DFT results

1. tetragonal AgSrBa2 (space group P4mm): HSE c13 7.67 GPa, c33 22.24 GPa, c44 8.82 GPa, Hill-averaged Poisson ratio 0.242, longitudinal sound velocity v_l (polycrystalline) 2.415 km s⁻¹, v_t (polycrystal) 1.409 km s⁻¹
2. orthorhombic Rb4HICl2 (space group Cmmm): HSE (remark: doubtful: it includes the strain energy of another functional's geometry) enthalpy of mixing ΔH_mix from the Cmmm end members Rb4HCl3 and Rb4HI3 4.860 meV per atom
3. hexagonal ErHBr2 (space group P6_3/mmc): LDA+U largest atomic spin magnetic moment 2.955 μB
4. monoclinic ZnCdMgSe3 (space group Cm): HSE computed bandgap 2.3 eV
5. InAl2SbAs2 (space group Immm): r²SCAN frequency of the lowest Γ-point optical mode (negative values denote imaginary frequencies) -140.6 cm⁻¹
6. L11 PtCu (space group R-3m): MACE-MPA-0 (machine-learned potential) frequency of the lowest Γ-point optical mode (negative values denote imaginary frequencies) 100.8 cm⁻¹
7. hcp Co, under uniaxial strain of -2% in the [1-100] direction: GGA-PBEsol lattice parameter a 2.427 angstrom, c lattice constant 3.978 angstrom, crystal density 9.511 g/cm³, mean nearest-neighbour (NN) spacing 2.427 angstrom, shortest Co–neighbor distance in the first coordination shell 2.427 angstrom, longest Co–X distance (X = first-shell neighbor) 2.480 angstrom; vs lab value: unstrained Co (P63/mmc): a = 2.507, c = 4.07 Å (diffraction); unstrained Co (ε, hexagonal, P63/mmc): density 8800 kg/m³, or 8.8 g/cm³
8. hexagonal CuYSi (space group P-6m2): GGA-PBEsol density of electronic states g(E) within roughly 0.2 eV on either side of the Fermi level 0.583 states/eV per atom, ⟨v_F⟩ 4.877 10⁵ m/s, direction-averaged Drude plasma frequency 4.834 eV, ħω_p,ab 3.796 eV, intraband plasma energy for polarisation parallel to the c axis 6.426 eV, mean ρ_0 × λ over crystal directions 11.67 10⁻¹⁶ Ω m²
9. orthorhombic AgGeNO (space group Pmc2_1): r²SCAN total (electronic + ionic) dielectric constant 8
10. orthorhombic IrCrTe (space group Cmcm), +3.6% [010]/[001] shear strain: rVV10 frequency of the lowest Γ-point optical mode (negative values denote imaginary frequencies) 71.90 cm⁻¹
11. 4H-SnS2 (space group P63mc): LDA computed smallest direct gap 1.124 eV; vs lab value: SnS2 (CdI2 type, P-3m1): smallest direct gap 2.88 eV (single crystal, forbidden direct transitions, optical absorption)
12. tetragonal Tl2AsBi (space group I-42d): HSE (remark: doubtful: it includes the strain energy of another functional's geometry) ΔH_f 0.1 eV/atom
13. trigonal PtSSe (space group P3m1), at 6 gigapascals: r2SCAN+D3(BJ) lattice parameter a 3.631 angstrom, c lattice constant 18.36 angstrom, crystal density 9.703 g/cm³, mean nearest-neighbour (NN) spacing 2.430 angstrom, shortest S–neighbor distance in the first coordination shell 2.395 angstrom, longest S–X distance (X = first-shell neighbor) 2.404 angstrom
14. hexagonal GeSe2 (space group P6_3mc), (0001) biaxial strain, ε = -4.5%: rVV10 V/N 23 A^3/atom
15. Ru5Pt3 (space group P-6m2): GGA-PBEsol frequency of the lowest Γ-point optical mode (negative values denote imaginary frequencies) 28.52 cm⁻¹, phonon contribution to the basal-plane electrical resistivity at room temperature 11.12 uOhm cm, phonon-limited resistivity along the c axis at room temperature 29.17 uOhm cm, electron-phonon coupling strength λ 0.521, electron MFP at room temperature 4.778 nm
16. tetragonal Ga5InRh4Ru2 (space group I4/mmm): r²SCAN ΔH_f -0.6 eV/atom
17. monoclinic AlAu2Cd (space group Cm): r²SCAN ⟨d_NN⟩ (Cd site, 13-fold coordination) 3.023 angstrom
18. orthorhombic Ag2GeSeTe2 (space group Cmc2_1): r²SCAN crystal density 5.861 g/cm³, mean nearest-neighbour (NN) spacing 2.560 angstrom, lattice parameter a 13.26 angstrom, cell parameter along the b axis 7.536 angstrom, c lattice constant 7.062 angstrom, ⟨d_NN⟩ (Ge site, 4-fold coordination) 2.529 angstrom
19. orthorhombic AuFrSe (space group Cmcm): PET-MAD-S 1.6 (machine-learned potential) (remark: doubtful: it relaxed to a cell whose proportions differ from the given one's by over 8%) V/N 39 A^3/atom
20. tetragonal NiPt5 (space group P4/mmm): GGA-PBEsol frequency of the lowest Γ-point optical mode (negative values denote imaginary frequencies) 57.75 cm⁻¹
21. rutile GeO2 (space group P42/mnm), +1.5% shear strain between [001] and [110]: r2SCAN+D3(BJ) E_strain 1.048 meV per atom, τ_shear 2.423 GPa
22. hexagonal BBr3 (space group P6_3/m), at 2 gigapascals: r2SCAN+D3(BJ) V/N 26 A^3/atom; vs lab value: BBr3 (P63/m) at ambient pressure: volume 30.65 Å³/atom (diffraction)
23. monoclinic Sn2CaSrS4 (space group P2/m): r²SCAN crystal density 4.032 g/cm³, mean nearest-neighbour (NN) spacing 2.915 angstrom, lattice parameter a 7.184 angstrom, cell parameter along the b axis 4.146 angstrom, c lattice constant 7.228 angstrom, lattice angle β of the conventional cell 109.3 degrees
24. orthorhombic MgK2H3F (space group Immm), (001) biaxial strain, ε = -1%: r²SCAN (remark: without LO-TO splitting) highest Γ-point phonon frequency 1276 cm⁻¹
25. monoclinic Sn4SiGe3 (space group Cm): PET-OMAD-S (machine-learned potential) V/N 28 A^3/atom
26. rhombohedral WNbTa2O6 (space group R3): LDA density of electronic states g(E) within roughly 0.2 eV on either side of the Fermi level 0.591 states/eV per atom
27. orthorhombic V2Ti2C3N (space group Cmmm): HSE density of electronic states g(E) within roughly 0.2 eV on either side of the Fermi level 0.296 states/eV per atom
28. cubic FeBaO3, (111) biaxial strain, ε = -1.2%: LDA computed bandgap 0.0 eV
29. tetragonal Tl2RuIr3Sc6 (space group I4mm): PET-OMat-S (machine-learned potential) v_t (polycrystal) 2.263 km s⁻¹, Debye characteristic temperature from elastic data 280.6 K
30. InAl3AsBi3 (space group R3m), on the lattice of InAl3AsSb3: rMS-RPBEl density of electronic states g(E) within roughly 0.2 eV on either side of the Fermi level 0.048 states/eV per atom
31. tetragonal Bi2LiLa (space group P4/nmm): r²SCAN frequency of the lowest Γ-point optical mode (negative values denote imaginary frequencies) 42.46 cm⁻¹
32. RbCaCO3F (space group P-6m2): r2SCAN+D3(BJ) total (electronic + ionic) dielectric constant 7